DFT results

compound & symmetry & case & method & remark & volume [Å³ per atom] & experiment \\
\hline
AlAsO$_{4}$ (aluminum orthoarsenate) & I-4 & biaxially strained by +2% in the (001) plane & DFT-HSE06 & - & 17.4 & unstrained AlAsO4 (P3121): volume 13.61 Å³/atom (173 K, diffraction) \\
PbCdSnS$_{3}$ & P3m1 & - & MACE-MPA-0 (machine-learned potential) & - & 24.2 & - \\
Ca2AuZn2 & Immm & - & DFT-r2SCAN & - & 22.4 & - \\
TiPt$_{6}$Pd & P4/mmm & P = 5 GPa & DFT-PBEsol & - & 14.6 & - \\
LiNiO$_{2}$ (lithium nickel dioxide) & P2$_{1}$/c & - & DFT-HSE06 & - & 8.3 & - \\
MgZn$_{3}$S$_{3}$Se & Amm2 & - & DFT-r2SCAN & - & 21.1 & - \\
Sr$_{8}$RuIr$_{3}$ & Pm-3m & - & DFT-HSE06 & - & 31.7 & - \\
NbCo2Pt & Fm-3m & - & DFT-r2SCAN & - & 13.9 & - \\
Ga4P3Sb & I-42m & - & BEEF-vdW & - & 23.1 & - \\
Cu$_{2}$ZnGeSeSTe$_{2}$ & Cm & - & DFT-HSE06 & - & 23.8 & - \\
CdInPSe & R3m & - & DFT-PBEsol & - & 26.7 & - \\
CdGe$_{2}$O$_{5}$ & C2/c & - & DFT-PBEsol & - & 11.4 & - \\
ZrVC & I-42d & - & DFT-HSE06 & - & 13.7 & - \\
Ta2ScLaO8 & #5 & -1% biaxial strain in the (100) plane & DFT-PBEsol & - & 12.1 & - \\
In$_{3}$Al$_{3}$Sb$_{2}$As$_{4}$ & P3m1 & biaxially strained by -2% in the (11-20) plane & DFT-r2SCAN & - & 27.1 & - \\
TaNbW10 & P-1 & - & DFT-HSE06 & - & 16.1 & - \\
ordered TiTa0.5Nb0.5Cu4 & No. 12 & +2% biaxial strain in the (010) plane & DFT-HSE06 & - & 13.9 & - \\
MnCo$_{5}$Pt$_{2}$ & I4/mmm & - & DFT-PBEsol & - & 11.9 & - \\
RbRhS$_{2}$ & R3m & - & DFT-r2SCAN & - & 21.2 & - \\
NaLiCdSnTe$_{4}$ & I-4 & - & rVV10 & - & 36.3 & - \\
V$_{6}$Cu$_{3}$Ag & Amm2 & - & DFT-r2SCAN & - & 13.1 & - \\
Rb$_{2}$InBiCl$_{6}$ & R3 & - & DFT-HSE06 & - & 36.4 & - \\
WNi$_{4}$ & I4/m & - & PET-OMAD-S (machine-learned potential) & - & 11.3 & volume 11.67 Å³/atom (diffraction) \\
CdAl4N4Te & R3m & - & PET-OMAD-S (machine-learned potential) & - & 13.9 & - \\
Ta$_{2}$CrMn & P4/mmm & - & SCAN & - & 14.1 & - \\
Sc$_{2}$TiMgN & P4/mmm & - & PET-OMat-S (machine-learned potential) & - & 17.2 & - \\
SrIn$_{2}$O$_{4}$ (strontium indium oxide) & Cmcm & - & DFT-PBEsol & - & 13.3 & SrIn2O4 (Pnma): volume 13.10 Å³/atom (diffraction) \\
SnGeSi$_{4}$ & Imm2 & P = 1 GPa & GFN1-xTB (tight binding) & - & 23.6 & - \\
Au$_{2}$Ga$_{2}$Sn & P-3m1 & - & r2SCAN+rVV10 & - & 20.6 & - \\
AgAlSe$_{2}$ (silver aluminium diselenide) & P3m1 & ε_[1-100] = +1.5%, uniaxial & CHGNet 0.3.0 (machine-learned potential) & doubtful: this method may have relaxed the cell to another structure than the given one & 22.6 & unstrained AgAlSe2 (I-42d): volume 23.83 Å³/atom (diffraction) \\
ordered Ba$_{0.25}$Ca$_{0.75}$O & P6$_{3}$/mmc & - & DFT-PBEsol & - & 15.5 & - \\
wolframite-type zinc molybdenum oxide & - & ε_[001] = +3%, uniaxial & DFT-r2SCAN & - & 11.0 & unstrained ZnMoO4 (P-1): volume 14.27 Å³/atom (diffraction) \\